DFT (PBEsol) gives Ti3WCo2 (P4/mmm) an incompressibility of 195 GPa.

PET-MAD-S 1.6+D3(BJ) (machine-learned potential) gives Mo₂SSeTe₂ (Cm) an incompressibility of 34 GPa.

DFT (r2SCAN) predicts that Sr₄SeTe₃ (Cmmm) has an incompressibility of 37 GPa.

rVV10 predicts that ZrTeS₄ (P2/m) has an incompressibility of 36 GPa.

DFT (r2SCAN) predicts that V₂MoSi (P4₂/mmc) has an incompressibility of 228 GPa.

PET-OMat-S (machine-learned potential) predicts that Ti5Pd2NiSi8 (Pm) has an incompressibility of 143 GPa.

DFT (PBEsol) predicts that LuSc₅IrO₁₂ (P1) has an incompressibility of 170 GPa.

DFT (PBEsol) gives ScZr₂Bi (Cmcm) an incompressibility of 82 GPa.

DFT (PBEsol) predicts that chalcopyrite ZnGeP2 (I-42d) has an incompressibility of 83 GPa. As measured, ZnGeP2 (I-42d) has a bulk modulus of 79 GPa (energy-dispersive x-ray diffraction in a diamond anvil cell).

PET-OMAD-S+D3(BJ) (machine-learned potential) predicts that BiSbSeTe2 (P2/m) has an incompressibility of 46 GPa.

PET-MAD-S 1.6 (machine-learned potential) predicts that La2PdPtGa4Al8 (I4/mmm) has an incompressibility of 86 GPa.

PET-OMat-S (machine-learned potential) predicts that Mg₂NiGa₃ (Cmcm) has an incompressibility of 73 GPa.

PET-OMAD-S (machine-learned potential) gives LiLaAg₂P₂ (P3̄m1) an incompressibility of 78 GPa.

SevenNet-0 (machine-learned potential) gives Ti₃GaAl₂ (C2/m) an incompressibility of 116 GPa.

DFT (PBEsol) gives Ba₂SrTaO₆ (C2/m) an incompressibility of 101 GPa.

SevenNet-0 (machine-learned potential) predicts that Cd₂Hg₃S₂Te₃ (R3m) has an incompressibility of 36 GPa.

DFT (PBEsol) gives HfNbMn2 (Fm-3m) an incompressibility of 206 GPa.

DFT (r2SCAN) gives Pt₄Zn₃Au (Fmm2) an incompressibility of 186 GPa.

SevenNet-l3i5 (machine-learned potential) gives Fe₁₁Co (P6̄m2) an incompressibility of 174 GPa.

DFT (PBEsol) gives Mg8Ga (I4/mmm) an incompressibility of 40 GPa.

DFT (PBEsol) gives TaVCrCo (I4/mmm) an incompressibility of 216 GPa.

PET-OMAD-S+D3(BJ) (machine-learned potential) predicts that Al₄PAsSb₂ (P3m1) has an incompressibility of 65 GPa.

SevenNet-0 (machine-learned potential) gives Ba2ZnAsSb (P21/m) an incompressibility of 27 GPa.

DFT (PBEsol) gives FeIr₂ (C2/m) (remark: not the ground state) an incompressibility of 287 GPa.

PET-OMAD-S (machine-learned potential) gives RbCdBiBr5Cl (P1) an incompressibility of 11 GPa.

hybrid DFT (HSE06) gives Nb₂CoSi₂ (Immm) an incompressibility of 230 GPa.

rVV10 predicts that Zr2TaSe6 (R-3) has an incompressibility of 39 GPa.

SevenNet-l3i5 (machine-learned potential) predicts that Sc3Zn2Ga (P4/mmm) has an incompressibility of 72 GPa.

DFT (PBEsol) predicts that HfMoSb (I4/mmm) has an incompressibility of 110 GPa.

hybrid DFT (HSE06) gives V₃Mo₅ (P4/mmm) an incompressibility of 262 GPa.

PET-OMat-S (machine-learned potential) predicts that Hf₄IrAs (P4/mcc) has an incompressibility of 132 GPa.

PET-OMat-S (machine-learned potential) predicts that ScPdGa (P6̄2m) has an incompressibility of 104 GPa.